Simulation summary

## Pt-Cu-Al compound Pt<sub>2</sub>CuAl (P4/mmm), (100) in-plane biaxial strain of +0.5%
PBE results
lattice parameter c: 3.549 Å
D<sub>calc</sub>: 14.07 g/cc
mean distance to the closest neighbouring atom: 2.666 Å
smallest first-neighbour distance of aluminum: 2.666 Å
maximum distance from Al to its first-shell neighbors: 2.827 Å
lattice strain perpendicular to the (100) planes: -0.508 %

## HfSnSiGeTe<sub>8</sub>, isolated sheet
PBE results
calculated band gap: 0.0 eV

## Ti5NbC3N3 (Cm), -2.4% uniaxial strain along [100]
BLYP results
density of states within about 0.4 eV of the Fermi energy: 0.347 states/eV per atom

## zinc silicate-II, (001) in-plane biaxial strain of +1.5%
PET-OMat-S (machine-learned potential) results
strain energy: 2.300 meV/atom
half-trace of the in-plane stress tensor (compression negative): 2.131 GPa

## nickel platinum silicide Ni<sub>3</sub>PtSi<sub>4</sub> (Pm), +2.25% shear, axes [100] and [010]
LDA results
density of states within about 0.2 eV of the Fermi energy: 0.306 states/eV per atom

## ordered Si<sub>0.5</sub>Ge<sub>2.5</sub>N<sub>4</sub> (Pm), (001) in-plane biaxial strain of +0.8%
RPBE results
calculated band gap: 2.6 eV

## indium chloride In<sub>5</sub>Cl<sub>9</sub> (R-3c), under 1.5 GPa
PET-OMat-S (machine-learned potential) results
cell volume per atom: 27 Å³/atom
experimental value: In5Cl9 (R-3c) at ambient pressure: volume 28.01 Å³/atom (diffraction)

## ZrNbCN (Pmm2)
PBE results
cell volume per atom: 12 Å³/atom